Simulation summary

formula, space group, system, functional, volume [Å³ per atom], observed
ordered NbSe₁.₅S₁.₅, #6, -, rev-vdW-DF2, 19.8, -
Cs3PO4, Cm, -, PBEsol, 21.8, -
B2 Ca1 S4, #82, -, r²SCAN+rVV10, 17.6, -
ordered LiI₀.₅Br₀.₅, #156, -, r²SCAN+D4, 26.6, -
ordered CuPSe₀.₅S₀.₅, #9, -, r2SCAN, 18.2, -
Ir1 Te1, #166, -, r2SCAN, 23.0, Ir1 Te1 (P63/mmc): volume 18.09 Å³/atom (diffraction)
Ce4MgRh6Ge6, Im-3m, -, r2SCAN, 19.1, -
Ge1 Mg1 Th1, #62, -, r2SCAN, 23.8, -
ordered LiIn₀.₅Ga₀.₅, #216, -, PBE, 17.9, -
Ba1 F7 La1 Pb1, #8, -, r2SCAN, 16.3, -
CaLu2C6, C2/m, no spin, r2SCAN, 13.4, -
Al2 V3, #139, -, r2SCAN, 14.3, -
bismuth tribromide, #63, -, r²SCAN+D4, 35.3, BiBr3 (C2/m): volume 36.37 Å³/atom (diffraction)
Li2 Mg2 P1 Sr1, #63, -, r2SCAN, 22.0, -
TeO2, P3221, -, r2SCAN, 15.8, TeO2 (P41212): volume 14.70 Å³/atom (diffraction)
zinc blende Ge₀.₅Si₀.₅, -, -, r²SCAN+rVV10, 21.2, -
CaCuGa3, I4mm, -, r2SCAN, 18.3, -
Hg2HfCl6, C2/m, -, r²SCAN+rVV10, 29.4, -
gold trifluoride, #19, -, r²SCAN+rVV10, 14.3, -
rock salt lanthanum monosulphide, -, -, r2SCAN, 25.5, volume 24.24 Å³/atom (diffraction)
diruthenium phosphide, #62, -, r2SCAN, 13.1, volume 13.09 Å³/atom (diffraction)
Pd4 Th3, #148, -, r2SCAN, 22.8, -
Li2CaSi2, I4/mmm, -, r2SCAN, 19.6, -
Fe1 Li2 O3, #12, -, r2SCAN, 8.2, -
Cd1 Cu1 Ra2, #160, -, r2SCAN, 44.0, -
F6 Na3 Pb1, #146, -, rev-vdW-DF2, 15.2, -
ScNb3Ru4, R-3m, -, r2SCAN, 15.8, -
europium ditelluride, #139, -, r²SCAN+rVV10, 31.1, -
Pd2 Sr1, #194, -, r2SCAN, 20.3, Pd2 Sr1 (Fd-3m): volume 19.77 Å³/atom (diffraction)
La1 Ni1 Sb1, #194, -, r2SCAN, 23.8, -
Cl6 In2 Ta1, #139, -, r²SCAN+rVV10, 26.3, -
Cs3 Ge4 Pt1, #132, -, r²SCAN+rVV10, 38.9, -